Simulation summary

Rb₂LiAlF₆ (P3̄m1)
functional: DFT-PBEsol
E_form: -3.19 eV atom⁻¹

Ag₄In₅ (C2/m)
functional: hybrid DFT (HSE06)
calculated VBM–CBM gap: 0.00 eV

M-YTaO4 (C2/c), Bi substituting for Y, 1 in 8
functional: DFT (LDA)
calculated largest energy gap near the Fermi level: 3.666 eV
calculated HOMO-LUMO energy gap ΔEHL: 3.666 eV
observed: undoped YTaO4 (C2/c): band gap 5.0 eV (transmittance)

BaS₃ (barium trisulfide) (Aea2), (010) face, 8.6 Å film
functional: DFT-PBEsol
VBM depth below vacuum: 4.78 eV

ilmenite nickel titanate, bismuth on the titanium site (BiTi), 7.14% Bi
functional: DFT (r2SCAN)
remark: not the ground state; doubtful: the run may have ended in a false, metastable or unconverged electronic or spin state
total magnetic moment per cell: 29 μ_B
largest local magnetic moment (spin contribution): 1.644 μ_B

PbCdSn2SeS3 (Cm)
functional: DFT-PBEsol
E_form: -0.48 eV atom⁻¹

MgPd₂Ag₆ (C2/m)
functional: r²SCAN-L
remark: doubtful: it includes the strain energy of another functional's geometry
E_form: -0.15 eV atom⁻¹

Nb₅As₄ (I4/m), scandium on the niobium site (ScNb) (12-fold site), 1 in 15
functional: DFT-PBEsol
density of states within about 0.4 eV of the Fermi energy: 0.506 states/eV per atom

RuRh₃Al₄ (Pmmm)
functional: SCAN+rVV10
density of states within about 0.4 eV of the Fermi energy: 0.172 states/eV per atom

Ti2Pt, (100) film, about 8 Å thick, with Rh for the outermost Pt
functional: hybrid DFT (HSE06)
calculated VBM–CBM gap: 0.00 eV

CdSnO3 (Pnma), Bi substituting for Sn, 1 in 8
functional: optB88-vdW
remark: doubtful: it includes the strain energy of another functional's geometry
energy of substitution: 2.58 eV

La2RuIrP2O2 (P-4m2), neutral O vacancy (site 2 of 2), 32-atom cell, from the pure elements
functional: DFT-PBEsol
formation energy E_f: 5.37 eV

Sc₃RhPt₃ (R3̄)
functional: PET-MAD-S 1.6 (machine-learned potential)
B0: 126 GPa

CeAl, (110) film, about 9 Å thick, with Y for the outermost Ce
functional: DFT-PBEsol
density of states within about 0.2 eV of the Fermi energy: 2.212 states/eV per atom
DOS spin polarization near EF: 42.11 %
largest local magnetic moment (spin contribution): 0.768 μ_B

ZrNbSb (Pnma)
functional: MACE-MPA-0 (machine-learned potential)
wavenumber of the lowest-lying optical phonon at the Brillouin zone centre (negative if imaginary): 62.87 cm⁻¹

Sc2Pt2In (P4/mbm), (100) surface, 11.3 Å film
functional: PET-OMat-S (machine-learned potential)
E_surf: 1.33 J/m^2

FeNi5 (P4/mmm), (110) surface, 3.5 Å film
functional: r²SCAN+rVV10
density of states within about 0.2 eV of the Fermi energy: 1.088 states/eV per atom
DOS spin polarization near EF: -66.32 %
largest local magnetic moment (spin contribution): 3.331 μ_B

Ca2Au3InAl4 (P-4m2), neutral In-on-Ca antisite, 30-atom cell
functional: hybrid DFT (HSE06)
density of states within about 0.4 eV of the Fermi energy: 0.347 states/eV per atom

Au₂Cu₃(110) (Immm), 8.6 Å film
functional: DFT-PBEsol
density of states within about 0.2 eV of the Fermi energy: 0.327 states/eV per atom

InAl6N7 (Imm2), Mg substituting for Al (site 2 of 3), 8.33% Mg
functional: vdW-DF2
remark: doubtful: the moment doesn't fit the electron count, so bands are partly filled on this k-mesh
calculated largest energy gap near the Fermi level: 2.110 eV
calculated HOMO-LUMO energy gap ΔEHL: 0.000 eV

Fe3Ge (Pm-3m), Pb substituting for Ge, 1 in 8
functional: DFT (LDA)
remark: doubtful: it includes the strain energy of another functional's geometry
energy of substitution: 2.62 eV

Cu₂SiS₃, (010)-oriented slab, about 11 Å thick (on the ordered crystal's own axes), with O for the outermost S
functional: DFT-PBEsol
VBM depth below vacuum: 4.59 eV

Au12AgZn3 (P4/mmm), neutral Au vacancy (site 3 of 5), 32-atom cell
functional: r²SCAN+SOC
density of states within about 0.4 eV of the Fermi energy: 0.289 states/eV per atom

Sr₂Ti₂Bi₂OF₂(100) (I4/mmm), 4.1 Å film
functional: hybrid DFT (HSE06)
remark: doubtful: this k-mesh is coarse for a metal
electron affinity χ: 3.08 eV